Simulation summary

trigonal CoCuNi [P3m1, No. 156] by optB88-vdW (remark: doubtful: it includes the strain energy of another functional's geometry) -> energy of formation 0.1 eV/atom
hexagonal MoNbS$_2$Se$_2$ [P$\bar{6}$m2, No. 187] by MACE-MPA-0 (machine-learned potential) (remark: doubtful: it includes the strain energy of another functional's geometry) -> energy of formation -0.8 eV/atom
LiRhAl2 [Fm-3m] by DFT (PBE) -> energy of formation -0.7 eV/atom
trigonal TaNbS$_2$Se$_2$ [P3m1, No. 156] by PBE+D3(BJ) -> energy of formation -1.0 eV/atom
tetragonal LiBiGe$_2$O$_6$ [P4/mmm, No. 123] by DFT-LDA (remark: doubtful: it includes the strain energy of another functional's geometry) -> energy of formation -1.8 eV/atom
hexagonal EuCu$_9$Zn$_2$ [P6$_3$/mmc, No. 194] by PBE+U -> energy of formation 0.0 eV/atom
cubic BaZrO3 [Pm-3m], started as Amm2 by DFT (PBEsol) -> energy of formation -3.4 eV/atom; vs measured: formation enthalpy = -1780 kJ/mol (298 K, Barin's thermochemical tables)
tetragonal sodium lanthanum sulfide [I4$_1$/amd, No. 141], I41/amd before relaxation by DFT (PBEsol) -> energy of formation -1.9 eV/atom
Co4HfTiSi4 [Cmmm] by DFT (PBEsol) (remark: doubtful: it includes the strain energy of another functional's geometry) -> energy of formation -0.7 eV/atom
hexagonal Ge$_3$Sn [P6$_3$mc, No. 186] by DFT (PBE) -> energy of formation 0.0 eV/atom
monoclinic Sn$_6$SSe$_2$Te$_3$ [C2/m, No. 12] by DFT (PBE) -> energy of formation -0.3 eV/atom
K2PtCl6-type rubidium hexachlorotitanate by DFT (PBEsol) (remark: doubtful: it includes the strain energy of another functional's geometry) -> energy of formation -1.9 eV/atom; vs measured: formation enthalpy = -1767 kJ/mol, or -2.035 eV/atom
tetragonal ScPb$_2$TaO$_6$ [P4/mmm, No. 123] by SevenNet-0 (machine-learned potential) -> energy of formation -2.4 eV/atom
monoclinic FeCoNi$_2$B$_4$ [Pm, No. 6] by SevenNet-l3i5 (machine-learned potential) -> energy of formation -0.3 eV/atom
trigonal HfVAlC [P$\bar{3}$m1, No. 164], P$\bar{3}$m1 ordered phase, 25% dissimilar pairs by optB88-vdW (remark: doubtful: it includes the strain energy of another functional's geometry) -> energy of formation -0.6 eV/atom
MnBi2Te4 [R-3m] by vdW-DF2 -> energy of formation -0.2 eV/atom